r²SCAN run on magnesium titanium vanadium oxide MgTiVO₄ (Cm, #8) (remark: not the ground state) finished: net magnetization = 0.34 Bohr magnetons per atom
HSE run on TiTaFeCo (F-43m), -1% biaxial strain in the (001) plane (remark: doubtful) finished: net magnetization = 0.46 Bohr magnetons per atom
HSE12 run on MgMn4S3Se2 (R3m) (remark: not the ground state) finished: net magnetization = 2.00 Bohr magnetons per atom
r²SCAN run on FeCu₁₂In₃ intermetallic (P4/mmm, #123), +3% uniaxial strain along [100] finished: net magnetization = 0.18 Bohr magnetons per atom
r²SCAN run on zirconium titanium chromium nitride Zr₂Ti₂Cr₃N₇ (R3m, #160) finished: net magnetization = 0.51 Bohr magnetons per atom
HISS run on RhCo₃Ni₂Ga₆ intermetallic (I4/mmm, #139) (remark: doubtful) finished: net magnetization = 0.39 Bohr magnetons per atom
HSE03 run on Ag₃CoCu₆Al₂ intermetallic (Cm, #8), on the lattice of Ru3CoCu6Al2 finished: net magnetization = 0.17 Bohr magnetons per atom
GGA-PBEsol run on Fe6Al5Ga3 (Pm) finished: net magnetization = 0.55 Bohr magnetons per atom
GGA-PBEsol run on NbVBr6 (Fm-3m), at 3 GPa finished: net magnetization = 0.23 Bohr magnetons per atom
r²SCAN run on Ru₄FeGa₅ intermetallic (P4/mmm, #123) (remark: doubtful) finished: net magnetization = 0.26 Bohr magnetons per atom
r²SCAN run on L10 iron platinum (P4/mmm, #123) finished: net magnetization = 1.77 Bohr magnetons per atom [experiment: net moment = 1.7 μB/atom]
r²SCAN-L run on WCoNi₆ intermetallic (P4/mmm, #123) finished: net magnetization = 0.37 Bohr magnetons per atom
GGA-PBEsol run on TaMoCo₅Pt intermetallic (C2, #5) finished: net magnetization = 0.22 Bohr magnetons per atom
HSE run on FeCoSi (Pnma), at 2.5 GPa (remark: doubtful: the run may have ended in a false, metastable or unconverged electronic or spin state) finished: net magnetization = 1.21 Bohr magnetons per atom
GGA-PBEsol run on Co₃Ni₄ intermetallic (R3, #146), +1.5% shear strain between [1-100] and [0001] finished: net magnetization = 1.04 Bohr magnetons per atom
DFT-LDA run on Co₃Rh₅ intermetallic (P4/mmm, #123), on the lattice of Co3Pd5 finished: net magnetization = 0.71 Bohr magnetons per atom